DFT results

Ba2Bi3SbO8 (Cm, No. 8) was studied in PBEsol+D3, where its directionally averaged hole effective mass (harmonic mean) equals 1.257 mₑ.
In3AlAs3Sb (Pm) was studied in DFT-r2SCAN, where its theoretical largest energy gap near the Fermi level equals 0.274 eV and its theoretical energy gap between occupied and unoccupied states equals 0.274 eV.
Within rVV10, a sheet of BSe (R3m) (2 layers) is found to have an E_vac − E_VBM of 5.5 eV.
AlGaSeSTe (Cc) was studied in DFT-r2SCAN, where its average volume per atom equals 27 Å3/atom.
Zr3Fe (Cmcm) was studied in SevenNet-0 (machine-learned potential), where its average volume per atom equals 20 Å3/atom. As measured, Zr3Fe (Cmcm) has a volume of 20.09 Å³/atom (diffraction).
Cs2AgCuBr6 (I4/mmm, No. 139) was studied in DFT-PBEsol, where its reflectance at 589 nm equals 15.55 %, its n(589 nm) equals 1.289, its k at 589 nm equals 0.931, its n(193 nm) equals 2.241 and its k at 193 nm equals 0.700.
YInSe2 (R3m) was studied in DFT-HSE06, where its theoretical largest energy gap near the Fermi level equals 1.148 eV and its theoretical energy gap between occupied and unoccupied states equals 1.148 eV.
Sc2ZrNiAu2Al3 (Amm2, No. 38) was studied in PET-OMat-S (machine-learned potential), where its VRH shear modulus G equals 38.38 GPa, its Hill-averaged Young's modulus equals 103.0 GPa, its isotropic Poisson ratio (VRH) equals 0.343, its vL (polycrystal) equals 4.651 km s⁻¹, its isotropic aggregate VS equals 2.276 km s⁻¹ and its ΘD (elastic) equals 291.5 K.